Simulation summary

With r2SCAN, we obtain for Ga2AlBN4 [P-42m] an isotropic aggregate V_S of 5.476 km/s and a θ_D^el of 849.6 K.
With PBEsol+D3(BJ)-ATM, we obtain for MgAg2SiSe4 [I-42m, #121] a formation energy of -0.41 eV per atom.
With r2SCAN, we obtain for KBa2BiO5 [Immm, #71] a distance from potassium to the furthest atom in its first coordination sphere of 3.239 Å.
With r2SCANh, we obtain for Al2NP [P3m1, #156] (-0.5% biaxial strain in the (0001) plane) a theoretical energy gap of 0.68 eV.
Calculations on YCdInO4 [R3m, #160] (on the lattice of ScCdInO4) with vdW-DF3-opt1 yield a theoretical smallest direct gap of 1.361 eV.
With PET-OMat-S (machine-learned potential), we obtain for gallium [Cmcm, #63] (at 3 GPa) (remark: without LO-TO splitting) a highest optical phonon frequency at Γ of 187 cm-1. In the lab, Ga (Cmce) at ambient pressure shows a highest zone-centre phonon of 246 cm⁻¹ (Raman scattering).
With HLE16, we obtain for zinc aluminum telluride [P-42m, #111] a theoretical energy gap of 2.06 eV.
Calculations on WVSiGe3 [Cm] with PET-OMAD-S (machine-learned potential) yield a lowest optical phonon frequency at Γ (imaginary shown as negative) of 146.5 cm-1.
Calculations on tantalum tetratelluride [P4/mcc, #124] with LDA yield a mean atomic volume of 27.7 Å^3/atom. As measured, TaTe4 (P4cc) has a volume of 28.89 Å³/atom (diffraction).
With r2SCAN, we obtain for Rb4AuI2Cl [P2/m, #10] (remark: without LO-TO splitting) a highest optical phonon frequency at Γ of 101 cm-1.
With HISS, we obtain for CsSnH2Br [Cm, #8] a theoretical energy gap of 2.70 eV.
Calculations on ordered HgS0.6Te0.4 [I-4m2, #119] with Stillinger-Weber (force field) yield a mean atomic volume of 28.2 Å^3/atom.
With PBEsol, we obtain for Pb2SiGe2C [P3m1, #156] (remark: doubtful: two programs disagree under PBEsol) an E_mix (ref. Pb2SiGe3 and Pb2SiC3, both P3m1) of 73.28 meV atom⁻¹.
Calculations on Ir2PtZn4 [Cmmm, #65] with SevenNet-l3i5 (machine-learned potential) yield a polycrystalline shear modulus in the Voigt-Reuss-Hill approximation of 45.25 GPa, a Young's modulus E in the Hill approximation of 123.8 GPa, a polycrystalline Poisson's ratio ν (Hill average) of 0.367, a longitudinal sound velocity v_l (polycrystalline) of 4.118 km/s, an isotropic aggregate V_S of 1.885 km/s and a θ_D^el of 252.8 K.
Calculations on Mg4LaY [F-43m] (-4.5% biaxial strain in the (110) plane, other dimensions held) with HSE06 yield a lowest optical phonon frequency at Γ (imaginary shown as negative) of 66.78 cm-1.
Calculations on BeCdZnS3 [Cm, #8] with PBEsol yield a bulk modulus K of 77 GPa.